First-principles data

L21 GaFe2Ti; r2SCAN meta-GGA (remark: doubtful); energy of formation -0.19 eV/atom
Ni2BaGe2O7 [I4/mmm]; rigid-ion Morse (force field) (remark: not the ground state); lowest optical phonon at the zone centre (negative if imaginary) 133.8 cm⁻¹
CaFeCoSi2 [I-4m2]; HSEsol; density of states within about 0.4 eV of the Fermi level 0.341 states/eV per atom; highest zone-centre vibration of the computed cell 448.3 cm⁻¹; energy of mixing from CaFe2Si2 and CaCo2Si2 in the I4/mmm structure 140.5 meV/atom
Li3N [Pm-3m], +2% uniaxial strain along [001], other dimensions held; vdW-DF-cx; computed band gap 0.73 eV; vs experimental value: unstrained Li3N (hexagonal alpha-Li3N, P6/mmm): band gap 2.18 eV (single crystal, optical measurement)
Sr2CAs2ClBr [Cm], -1.5% uniaxial strain along [010], other dimensions held; SevenNet-0+D3(BJ) (machine-learned potential) (remark: doubtful: it relaxed to a cell whose proportions differ from the given one's by over 8%; without LO-TO splitting); top optical phonon 1064 cm-1
AlGeO3 [P-31m], under an applied pressure of 10 GPa; r2SCAN meta-GGA; computed band gap 4.70 eV
NiCuMoTi3 [I4/mmm], ε_biax = -1% in the (110) plane; EAM (force field); energy relative to the unstrained cell 1.282 meV/atom; mean in-plane stress, positive in tension -1.341 GPa
Ag2LaSi2 [I4/mmm]; r2SCAN meta-GGA; density of states within about 0.2 eV of the Fermi level 0.247 states/eV per atom
Na3TeF [Pm-3m]; r2SCAN meta-GGA; volume 20.2 Å³/atom
Ga2Mg2O5 [R3m]; HSE12; mean electron mass 0.30 m_e
HfCaNa2Te4 [P2/m], under an applied pressure of 8 GPa; HSE06 hybrid DFT; volume 25.7 Å³/atom
MoP [I41md]; TPSS; volume 14.5 Å³/atom; vs experimental value: MoP (P-6m2): volume 14.35 Å³/atom (diffraction)